| crystal | space group | system | functional | remark | result | experimental value |
|---|---|---|---|---|---|---|
| InSiTe3 | No. 162 | tin substituting for silicon, site fraction 1/6 | r2SCAN+D3(BJ) | - | lattice constant a 7.129 Å; lattice constant c 7.253 Å; mean distance from the doped site to its 4 nearest neighbours 2.674 Å; change in volume per atom 1.739 % | - |
| β-W-type Nb3In | - | manganese substituting for indium, site fraction 1/8 | r2SCAN meta-GGA | - | lattice constant a 5.279 Å; mean distance from the doped site to its 12 nearest neighbours 2.853 Å; change in volume per atom -1.555 % | - |
| MgPt7 | Fm-3m | Fe substituting for Pt (next to 12 Pt), 14.3% Fe | r2SCAN meta-GGA | - | lattice constant a 7.813 Å; mean distance from the doped site to its 12 nearest neighbours 2.762 Å; change in volume per atom -2.025 % | - |
| Au (gold) | - | - | r2SCAN meta-GGA | - | lattice constant a 4.126 Å | a = 4.08 Å (fcc) |
| Mg2Y3Al intermetallic | No. 164 | - | r2SCAN meta-GGA | - | lattice constant a 5.276 Å; lattice constant c 6.472 Å | - |
| stannite CZTSe | - | germanium substituting for selenium, dopant: Ge, 12.5% | r2SCAN meta-GGA | - | lattice constant a 5.663 Å; lattice constant c 11.53 Å; mean distance from the doped site to its 4 nearest neighbours 2.465 Å; change in volume per atom -0.069 % | - |
| RbSb2Se4 | No. 2 | - | r2SCAN meta-GGA | - | lattice constant a 6.779 Å; lattice constant b 7.016 Å; lattice constant c 9.730 Å | - |
| 2H-tungsten disulfide | No. 194 | rhodium substituting for tungsten, site fraction 1/8 | r2SCAN+D3(BJ) | - | lattice constant a 3.186 Å; lattice constant c 12.34 Å; mean distance from the doped site to its 6 nearest neighbours 2.431 Å; change in volume per atom 0.617 % | - |
| La2Ir4InGa3 intermetallic | No. 115 | - | r2SCAN meta-GGA | - | lattice constant a 4.327 Å; lattice constant c 10.49 Å | - |
| Ni2HfGe2 | I4/mmm | - | r2SCAN meta-GGA | - | lattice constant a 3.813 Å; lattice constant c 9.933 Å | - |
| quadruple perovskite YCr4Cu3O12 | - | - | r2SCAN meta-GGA | doubtful | lattice constant a 7.244 Å | - |
| Mg3Hg2Se5 (magnesium mercury selenide) | No. 119 | phosphorus substituting for selenium (next to 4 Hg), site fraction 1/25 | r2SCAN meta-GGA | - | lattice constant a 4.258 Å; lattice constant c 30.20 Å; mean distance from the doped site to its 4 nearest neighbours 2.452 Å; change in volume per atom -0.659 % | - |